First-principles data

We ran SG4 on Au₂Ca₂AsP [P3m1, #156] (remark: without LO-TO splitting) and found that its top optical phonon is 226 cm-1. When the magnesium silver indium telluride MgAgInTe₃ [Cm, #8] (in the MgAgGaTe₃ lattice) is calculated with HSE06 (remark: without LO-TO splitting), the top optical phonon is 285 cm-1. We ran PBEsol on Cu3AgCl4 [I-42m] (+1.6% biaxial strain in the (001) plane) (remark: without LO-TO splitting) and found that its top optical phonon is 251 cm-1. We ran LDA on GaAlB2Sb4 [Pmm2] (remark: without LO-TO splitting) and found that its top optical phonon is 529 cm-1. We ran r2SCAN on VMgAgSO₃ [P1, #1] (remark: without LO-TO splitting) and found that its top optical phonon is 870 cm-1. We ran PBEsol on SrAgTeCl [P4/nmm] (remark: without LO-TO splitting) and found that its top optical phonon is 232 cm-1. When K3ZnF6 [P-1] is calculated with PET-MAD-S 1.6 (machine-learned potential) (remark: without LO-TO splitting), the top optical phonon is 485 cm-1. When orthorhombic gallium(III) selenide is calculated with PET-OMAD-S (machine-learned potential) (remark: without LO-TO splitting), the top optical phonon is 272 cm-1. When the actinium indium sulfide AcInS₂ [P2₁/m, #11] is calculated with MACE-MPA-0+D3(BJ) (machine-learned potential) (remark: doubtful: it relaxed to a cell whose proportions differ from the given one's by over 8%; without LO-TO splitting), the top optical phonon is 235 cm-1. We ran PBEsol on MgScCu2 [Fm-3m] (remark: without LO-TO splitting) and found that its top optical phonon is 278 cm-1. We ran r2SCAN on EuIr3B2 [P6/mmm] (remark: without LO-TO splitting) and found that its top optical phonon is 648 cm-1. When the hafnium tungsten selenide HfW₄Se₁₀ [P3̄m1, #164] is calculated with GFN1-xTB (tight binding) (remark: without LO-TO splitting), the top optical phonon is 264 cm-1. We ran r2SCAN on the zinc cadmium telluride ZnCd₃Te₄ [Amm2, #38] (remark: without LO-TO splitting) and found that its top optical phonon is 160 cm-1. When In3Ga2P4Sb [Cm] (+1.5% shear strain between [100] and [010]) is calculated with r2SCAN (remark: without LO-TO splitting), the top optical phonon is 356 cm-1. We ran PBEsol on WTi3CN [Amm2] (remark: without LO-TO splitting) and found that its top optical phonon is 757 cm-1. We ran rVV10 on ZrS₃ (zirconium trisulfide) [P2₁/m, #11] (under uniaxial strain of -3% in the [010] direction) (remark: without LO-TO splitting) and found that its top optical phonon is 498 cm-1. In experiments on unstrained ZrS3 (monoclinic ZrS3 type, P21/m), the highest zone-centre phonon is 527 cm⁻¹ (Raman spectroscopy). When the iridium tin selenide IrSnSe₄ [C2/m, #12] (under biaxial strain of +0.8% in the (100) plane) is calculated with r2SCAN+D3(BJ) (remark: without LO-TO splitting), the top optical phonon is 215 cm-1. When Hg₅SSeTe₃ [R3m, #160] (under uniaxial strain of +2% in the [0001] direction) is calculated with SOGGA (remark: without LO-TO splitting), the top optical phonon is 243 cm-1. We ran HSE06 on beta-zirconium monosilicide [Cmcm, #63] (under uniaxial strain of +2.4% in the [010] direction) (remark: without LO-TO splitting) and found that its top optical phonon is 399 cm-1. When Zn₃Cd₂Se₃Te₂ [R3m, #160] (under biaxial strain of +1% in the (112̄0) plane) is calculated with PBEsol (remark: without LO-TO splitting), the top optical phonon is 223 cm-1. We ran PBEsol on Ge4Si [R3m] (remark: without LO-TO splitting) and found that its top optical phonon is 390 cm-1. When the Pt-Pd compound Pt₂Pd₃ [I4/mmm, #139] is calculated with PBEsol (remark: without LO-TO splitting), the top optical phonon is 212 cm-1. When MgPt6Si [P4/mmm] is calculated with PBEsol (remark: without LO-TO splitting), the top optical phonon is 302 cm-1. We ran PET-MAD-S 1.6 (machine-learned potential) on the magnesium cadmium zinc oxide Mg₂CdZn₂O₅ [R3̄m, #166] (remark: without LO-TO splitting) and found that its top optical phonon is 628 cm-1. We ran SevenNet-0 (machine-learned potential) on Bi2S3 [R-3c] (-0.8% uniaxial strain along [0001]) (remark: without LO-TO splitting) and found that its top optical phonon is 291 cm-1. We ran rev-vdW-DF2 on As₄Se₃ (tetraarsenic triselenide) [R3̄m, #166] (under uniaxial strain of -0.75% in the [11̄00] direction) (remark: without LO-TO splitting) and found that its top optical phonon is 262 cm-1. When CsRbTe [F-43m] is calculated with HSE06 (remark: without LO-TO splitting), the top optical phonon is 74 cm-1. We ran EAM (force field) on the Co-Al compound Co₇Al₂ [P3̄m1, #164] (remark: without LO-TO splitting) and found that its top optical phonon is 338 cm-1. We ran PBEsol on the calcium platinum selenide Ca₂PtSe [R3̄m, #166] (remark: without LO-TO splitting) and found that its top optical phonon is 252 cm-1. We ran SevenNet-l3i5 (machine-learned potential) on SbGa₃N₃As [P3m1, #156] (remark: doubtful: it relaxed to a cell whose proportions differ from the given one's by over 8%; without LO-TO splitting) and found that its top optical phonon is 586 cm-1. We ran rVV10 on MgMoSe4 [C2/c] (remark: without LO-TO splitting) and found that its top optical phonon is 309 cm-1. We ran HISS+SOC on AlAsO4 [P21] (remark: without LO-TO splitting) and found that its top optical phonon is 1148 cm-1.